Calculated properties

Q: What does DSH give for tetragonal Al₂PBi (I4̄2d)?
A: The calculated VBM–CBM gap is 1.45 eV.

Task: estimate the DD-RSH-CAM result for rhombohedral NaScAg₂Cl₆ (R3) (+1.5% equibiaxial strain in (0001)).
Answer: calculated VBM–CBM gap 6.31 eV

Task: estimate the BLYP result for SrCa2Au (P4mm).
Answer: calculated VBM–CBM gap 0.00 eV

Task: estimate the PBEsol result for Hf5Pt3 (P-4m2) (+3% uniaxial strain along [001], other dimensions held).
Answer: calculated VBM–CBM gap 0.00 eV

Task: estimate the r²SCAN+SOC result for orthorhombic TaNbSi (Fmmm).
Answer: calculated VBM–CBM gap 0.00 eV

Q: What does HSE06 give for tetragonal ZnSc₂Zr (P4/mmm)?
A: The calculated VBM–CBM gap is 0.00 eV.

Q: What does HSE06 give for monoclinic Nb₃C₂ (C2/m)?
A: The calculated VBM–CBM gap is 0.00 eV.

Q: What does evGW0@r²SCAN give for orthorhombic Na₄Au₂PAs (Amm2)?
A: The calculated VBM–CBM gap is 0.66 eV.

Q: What does r²SCAN0 give for CsLiHgSe2 (I-4m2)?
A: The calculated VBM–CBM gap is 2.60 eV.

Task: estimate the r²SCAN+D3(BJ) result for triclinic Y₂Cl₂I₃Br (P1) (constrained to the Sc₂Cl₂I₃Br lattice).
Answer: calculated VBM–CBM gap 2.81 eV

Task: estimate the HSE06 result for hexagonal Ta₂Hf₂MoP₅ (P6̄m2).
Answer: calculated VBM–CBM gap 0.00 eV

Q: What does HSE06 give for cassiterite (SnO₂) (+2% equibiaxial strain in (100))?
A: The calculated VBM–CBM gap is 2.68 eV.
As measured, unstrained SnO2 (rutile, P42/mnm) has a band gap of 3.54 eV (298 K, direct).

Task: estimate the PBEsol result for rhombohedral BaRh₂Sb (R3̄m).
Answer: calculated VBM–CBM gap 0.00 eV

Q: What does HSE06 give for rhombohedral Ba₂AuO₂Cl (R3̄m)?
A: The calculated VBM–CBM gap is 3.59 eV.

Task: estimate the sX-LDA result for orthorhombic Ga₅Sb₃Te₃ (Pmm2) (constrained to the Al₅Sb₃Te₃ lattice).
Answer: calculated VBM–CBM gap 0.35 eV

Task: estimate the LDA result for tetragonal ZnCdO₂ (I4̄2d) (pressure: 12 GPa).
Answer: calculated VBM–CBM gap 0.00 eV

Q: What does MS-PBEl give for tetragonal YScTi (I4mm) (constrained to the YScZr lattice)?
A: The calculated VBM–CBM gap is 0.00 eV.

Q: What does PBEsol give for tetragonal CsRb₂TaSe₄ (I4̄2m) (constrained to the CsRb₂TaPo₄ lattice)?
A: The calculated VBM–CBM gap is 2.11 eV.

Q: What does LDA give for orthorhombic YTaN₂O (Pmc2₁)?
A: The calculated VBM–CBM gap is 1.43 eV.
Measurements on YTaN2O (alloy, Pnma) find a band gap of 2.1 eV (diffuse reflectance).

Task: estimate the r²SCAN+rVV10 result for Ti2NbAl9 (Fmmm).
Answer: calculated VBM–CBM gap 0.00 eV

Task: estimate the HSE06 result for chalcopyrite ZnSiAs₂ (pressure: 6 GPa).
Answer: calculated VBM–CBM gap 1.67 eV
Measurements on ZnSiAs2 (chalcopyrite, I-42d) at ambient pressure find a band gap of 1.7 eV (300 K, direct).

Task: estimate the LDA result for tetragonal Ti₄AuAg (P4/mmm).
Answer: calculated VBM–CBM gap 0.00 eV

Task: estimate the HSE06+D3 result for rhombohedral AuCN (R3m).
Answer: calculated VBM–CBM gap 4.43 eV

Task: estimate the revTPSS result for Mo2N (P63/mmc).
Answer: calculated VBM–CBM gap 0.00 eV
As measured, Mo2N (phase not stated) has a band gap of 0 eV (a metal, no gap).

Q: What does TPSS give for monoclinic Cu₂HgGeS₃Se (Cm) (remark: doubtful: the gap is so narrow that the bands may be crossed or inverted)?
A: The calculated VBM–CBM gap is 0.10 eV.

Task: estimate the HSE06 result for YZn3Ru2 (Cmmm) (on the lattice of YZn3Co2).
Answer: calculated VBM–CBM gap 0.00 eV

Q: What does r2SCAN give for cubic YZrLi₂ (Fm3̄m) (constrained to the YZrZn₂ lattice)?
A: The calculated VBM–CBM gap is 0.00 eV.

Q: What does HSE06 give for monoclinic CsH₂N (Cm) (+2% equibiaxial strain in (100))?
A: The calculated VBM–CBM gap is 3.09 eV.

Q: What does vdW-DF2 give for AgNCO (Cmcm) (remark: doubtful: it relaxed to a cell whose proportions differ from the given one's by over 8%)?
A: The calculated VBM–CBM gap is 2.08 eV.
In the lab, it shows an optical gap of 4.0 eV (optical).

Task: estimate the HISS+SOC result for wakefieldite (YVO₄) (+4.5% shear, axes [001] and [100]).
Answer: calculated VBM–CBM gap 5.37 eV
Measurements on unstrained YVO4 (zircon, I41/amd) find a band gap of 3.8 eV (single crystal, optical absorption and reflectance).

Q: What does HSE06 give for rhombohedral Tl₃AsSe₃ (R3m) (pressure: 1.5 GPa)?
A: The calculated VBM–CBM gap is 1.00 eV.
Experimentally, Tl3AsSe3 (R3m) at ambient pressure has a band gap of 1.3 eV.

Task: estimate the r2SCAN result for tetragonal Rb₂SF₄Cl₂ (I4/mmm) (constrained to the Cs₂SF₄Cl₂ lattice).
Answer: calculated VBM–CBM gap 2.42 eV